| formula | symmetry | case | experiment | functional | remark | theoretical band gap [eV] |
|---|---|---|---|---|---|---|
| intermetallic NiCu₄Ag₂In₂ | C2/m, #12 | at the lattice parameters of AuCu₄Ag₂In₂ | - | HSE06 hybrid DFT | - | 0.0 |
| intermetallic MnIrNiAl | Pmmm, #47 | - | - | HSE06 hybrid DFT | doubtful: it relaxed to a cell whose proportions differ from the given one's by over 8% | 0.0 |
| lead tin selenide Pb₇SnSe₈ | Fm-3m, #225 | - | - | GW (G0W0@r2SCAN) | - | 0.2 |
| SnAl₄GeTe₂ | I-4, #82 | - | - | HSE06 hybrid DFT | - | 1.5 |
| AsOF | Cc, #9 | +1% (100) biaxial strain | - | HSE06+D3 | - | 5.6 |
| cubic calcium metasilicate perovskite | Pm-3m, #221 | [001] axis strained uniaxially by -1.5% | - | DD-RSH-CAM | - | 7.5 |
| Ge₂H₁₂B₂N₂ | P2₁/c, #14 | at a pressure of 2 GPa | - | rVV10 | - | 3.3 |
| potassium indium bismuth iodide K₂InBiI₆ | R3, #146 | - | - | MS2 | - | 1.4 |
| zinc tungsten nitride Zn₃WN₄ | I-42m, #121 | - | Zn3WN4 (Pmn21): band gap = 4.0 eV (powder, diffuse reflectance) | HSE06 hybrid DFT | - | 3.3 |
| In2GaBNP3 | P1 | - | - | evGW@r2SCAN | - | 0.7 |
| Ti₃S₅Te | P31m, #157 | - | - | HSE06+D3(BJ) | doubtful | 0.3 |
| RbYbS2 | P63/mmc | - | - | HSE06 hybrid DFT | doubtful: two programs disagree under PBEsol; 4f levels left out | 3.4 |
| KC₂N₂I | C2/m, #12 | +2% uniaxial deformation along [010], cell otherwise fixed | - | mBEEF | - | 5.2 |
| zinc aluminate spinel | - | +1.2% (111) biaxial strain | - | HSE06 hybrid DFT | - | 5.7 |
| intermetallic RhPd₄Zn₅ | P4/mmm, #123 | - | - | HSE06 hybrid DFT | - | 0.0 |
| HgAg₂SiS₂Te₂ | Aem2, #39 | - | - | DFT (PBEsol) | - | 0.6 |
| Pb2CdSnS4 | Imm2 | - | - | WC | - | 0.0 |
| intermetallic Ir₃Co₄ | R3m, #160 | +2% uniaxial deformation along [1-100], cell otherwise fixed | - | HSE06 hybrid DFT | - | 0.0 |
| rutile-type PdF2 | P42/mnm | started as Pnnm | - | HSE06 hybrid DFT | - | 0.0 |
| VRbP₂O₈ | C2/m, #12 | - | - | HSE06 hybrid DFT | - | 2.3 |
| intermetallic Ag₈Ni | I4/mmm, #139 | +3% (001) biaxial strain, out-of-plane dimension fixed | - | r2SCAN+rVV10 | - | 0.0 |
| potassium magnesium antimonide KMg₄Sb₃ | R-3m, #166 | - | - | HSE06 hybrid DFT | - | 1.2 |
| hematophanite (Fe₃Pb₄O₈Cl) | - | at a pressure of 12 GPa | - | mBEEF | - | 0.0 |
| TeSeO₄ | Ima2, #46 | -4.5% (100) biaxial strain | - | HSE06 hybrid DFT | - | 3.8 |
| hafnium zirconium platinum sulfide HfZrPtS₆ | P3m1, #156 | at the lattice parameters of HfTiPtS₆ | - | rev-vdW-DF2 | - | 0.3 |
| W2V2STe7 | P3m1 | +2% biaxial strain in the (0001) plane, other dimensions held | - | r2SCAN+rVV10 | - | 0.0 |
| C₄HN₅ | P2₁/c, #14 | [100] axis strained uniaxially by +1.5% | - | r2SCAN+D3(BJ)-ATM | - | 4.3 |
| Au2CuAlTe4 | Aem2 | - | - | DFT-LDA | - | 0.0 |
| Pu2O2S | P-3m1 | +2.4% uniaxial strain along [0001], other dimensions held | - | HSE06 hybrid DFT | - | 0.8 |
| C₁₀H₈N₂S₂ | P2₁/c, #14 | at a pressure of 1 GPa | - | DFT-LDA | - | 2.7 |
| magnesium zirconate | P4mm, #99 | - | - | PBE0 | - | 4.4 |
| Zr₂STe₃ | P-3m1, #164 | - | - | sX-LDA | - | 0.0 |